Computed values

GGA-PBEsol gives ScIrAl in P6̄2m, no. 189 a density of 8.688 g/cm³, a mean distance to the nearest neighbour of 2.637 Å, a lattice constant a of 6.808 Å, a lattice constant c of 3.774 Å and a mean distance from the Sc site to its 15 nearest neighbours of 3.101 Å. LDA gives CoAu₂CuIn₂ in P3m1, no. 156 (remark: doubtful: it includes the strain energy of another functional's geometry) a formation energy of 0.05 eV per atom. HSE gives CdSbS2Cl in C2/m a calculated smallest direct gap of 2.355 eV, a shear modulus (Hill average) of 16.89 GPa, a Young's modulus (Hill average) of 41.77 GPa, a Poisson's ratio (Hill average) of 0.237, a longitudinal speed of sound in a polycrystal of 3.301 km/s and a transverse speed of sound in a polycrystal of 1.939 km/s. HSE gives As₂PTe₃ in P3̄m1, no. 164 a calculated band gap of 0.00 eV. rev-vdW-DF2 gives LiO2I in P42/ncm a density of 4.921 g/cm³, a mean distance to the nearest neighbour of 1.980 Å, a lattice constant a of 5.043 Å, a lattice constant c of 8.801 Å and a mean distance from the I site to its 2 nearest neighbours of 1.967 Å. GGA-PBEsol predicts that Mn₂Pd₃Al in P4mm, no. 99 (FM) has a density of states within about 0.4 eV of the Fermi level of 0.583 states/eV per atom, a spin polarisation near the Fermi level of -9.18 % and a largest spin moment on one atom of 3.628 μB. GGA-PBEsol predicts that Re₅Al in Cmmm, no. 65 has a formation energy of 0.09 eV per atom. In experiments on unstrained Bi2Se2Te (R-3m), the volume is 29.43 Å³/atom (diffraction). GFN1-xTB (tight binding) gives skippenite (Bi₂Se₂Te) ((112̄0) biaxial strain, ε = +4.5%) a volume of 29.0 Å³ per atom. Experiment gives Sb (amorphous) at ambient pressure a band gap of 0.1 eV. PBEsol+SOC predicts that Sb in Im-3m (at 1 GPa) has a calculated band gap of 0.00 eV. evGW@r2SCAN predicts that Ge₄Se₃Te in Pm, no. 6 (ε_[010] = -0.8%, uniaxial) has a calculated smallest direct gap of 1.269 eV. HSE gives Ag₂AlGaTe₄ in Pc, no. 7 a volume of 30.8 Å³ per atom. r2SCAN+D3(BJ)-ATM predicts that C₁₁H₁₅AgCl₂N₂O₂ in P1, no. 1 has a formation energy of -0.25 eV per atom. HSE predicts that MgPbP₂ in I4̄2d, no. 122 (ε_[001] = +0.8%, uniaxial) has an electron effective mass of 0.11 electron masses. PBEsol+DMFT gives CaCoSb₂ in P4/nmm, no. 129 (external pressure of 4 GPa) a largest lasting moment of a d shell in the paramagnet of 0.379 μB, a largest instantaneous moment of a d shell of 1.387 μB and a mass enhancement of the quasiparticles of 1.590. r2SCAN+SOC gives LaAgIn₅ in P4/mmm, no. 123 a density of states within about 0.2 eV of the Fermi level of 0.410 states/eV per atom. GFN1-xTB (tight binding) predicts that Si2SnGe in C2/m (remark: doubtful: a label or description may not fit the structure that was computed) has a volume of 25.6 Å³ per atom. SevenNet-0 (machine-learned potential) gives RbPtO₆I in P3̄1m, no. 162 a bulk modulus of 47 GPa. As measured, C22F14 (P21/c) has a band gap of 2.5 eV (film, 10 nm). HSE12 gives C22F14 in P21/c (-2% biaxial strain in the (010) plane) a calculated smallest direct gap of 1.377 eV and a hole mass (harmonic mean over directions) of 3.130 m_e. HSE predicts that BaPd₂Cd in Pmmn, no. 59 has a calculated band gap of 0.00 eV. LDA predicts that MgZn₄STe₄ in I4̄m2, no. 119 (ε_[110] = +4.5%, uniaxial) has a hole mass (harmonic mean over directions) of 0.226 m_e. LDA gives FeIr₃ in Pm3̄m, no. 221 (in the unit cell of UIr₃) a density of states within about 0.2 eV of the Fermi level of 1.280 states/eV per atom, a mean Fermi velocity of 2.856 10⁵ m/s, a spin polarisation near the Fermi level of 30.51 %, a shear modulus (Hill average) of 96.23 GPa, a Young's modulus (Hill average) of 229.5 GPa and an elastic constant C11 of 228.8 GPa. GGA-PBEsol gives Pb₅SnZnSe₇ in R3m, no. 160 (ε_[0001] = +2%, uniaxial) a volume of 26.7 Å³ per atom. GGA-PBEsol gives Fe₂Pt₂MnNi₂ in C2/m, no. 12 a formation energy of -0.12 eV per atom. SCAN+rVV10 gives BaMo₂O₄ in Imma, no. 74 (remark: doubtful) a hole mass (harmonic mean over directions) of 1.830 m_e.